Calculated properties

Task: estimate the r2SCAN+SOC result for the point defect V_{Ta}^{×} in hexagonal ordered TaAs0.5P0.5 (P-6m2) (36-atom cell).
Answer: density of states within about 0.4 eV of the Fermi level 0.322 states/eV per atom

Task: estimate the DFT-PBE result for rhombohedral CoFe (R-3m).
Answer: largest spin moment on one atom 2.775 μB, Drude plasma energy (mean over directions) 6.371 eV, Drude plasma energy (in the basal plane) 6.364 eV, Drude plasma energy (along c) 6.385 eV, resistivity times mean free path, ρλ (mean over directions) 7.635 10⁻¹⁶ Ω m² and resistivity times mean free path, ρλ (in the basal plane) 7.653 10⁻¹⁶ Ω m²
Experimentally, CoFe (CuZn type, Pm-3m) has an ordered moment of 3 μB (for Fe, ordered state).

Task: estimate the DFT-PBE result for a (11-20) film of NTa (about 7 Å thick).
Answer: density of states within about 0.2 eV of the Fermi level 0.522 states/eV per atom

Q: What does GFN1-xTB (tight binding) give for the point defect Bi_{Zr} in a sheet of Se2Zr (1 in 12)?
A: The computed widest gap near the Fermi level is 0.653 eV and the computed gap between filled and empty levels is 0.000 eV.

Q: What does DFT-PBE give for a neutral C interstitial in LuNi2B2C (I4/mmm) (30-atom cell)?
A: The density of states within about 0.4 eV of the Fermi level is 0.365 states/eV per atom.

Q: What does HSE06@PBE give for the (11-20) facet of trigonal Ge2SeSnTe2 (P3m1) (8.4 Å film)?
A: The electron affinity is 3.92 eV.

Q: What does DFT-r2SCAN give for the (10-10) facet of trigonal AgBr2K (P-3m1) (14.7 Å film)?
A: The electron affinity is 3.05 eV.

Task: estimate the DFT-PBE result for orthorhombic CoDySi (Pnma).
Answer: magnetic moment 1.61 μB per atom

Task: estimate the DFT-r2SCAN result for the (110) facet of SC16 AsGa (9.7 Å film).
Answer: ionization energy 4.90 eV
In the lab, AsGa (zinc blende, F-43m) shows an ionisation energy of 5.5 eV (single crystal, (110) face, cleaved in UHV).

Task: estimate the DFT-PBEsol result for a neutral Y-on-Al antisite in YAlO3 (R32) (40-atom cell, from the pure elements).
Answer: formation energy -1.57 eV

Task: estimate the DFT-PBEsol result for the point defect Se_{As} in tetragonal AsBeLi (P4/nmm) (1 in 8) (remark: doubtful).
Answer: net spin moment of the cell 0.001 μB and largest spin moment on one atom 0.000 μB

Task: estimate the LAK result for the point defect Pb_{In} (site 2 of 3) in monoclinic ordered In0.6Al0.4As0.2Sb0.8 (Cm) (1 in 9) (remark: doubtful: it includes the strain energy of another functional's geometry).
Answer: substitution energy 1.15 eV

Task: estimate the WC result for wurtzite GaP (P63mc).
Answer: volume 20.6 Å³ per atom
As measured, GaP (F-43m) has a volume of 20.24 Å³/atom (diffraction).

Task: estimate the r2SCAN+rVV10 result for the (11-20) facet of trigonal Co2NiSi6 (P-3m1) (7.5 Å film).
Answer: work function 5.14 eV

Task: estimate the DFT-r2SCAN result for the point defect Sb_{Si} (site 4 of 4) in trigonal C5MoSi4 (P3m1) (1 in 16).
Answer: density of states within about 0.4 eV of the Fermi level 0.213 states/eV per atom

Q: What does PBE+D3(BJ) give for tetragonal ordered InAs0.5P0.5 (P-4m2) (remark: doubtful: so small a gap may close between the k-points)?
A: The computed band gap is 0.10 eV.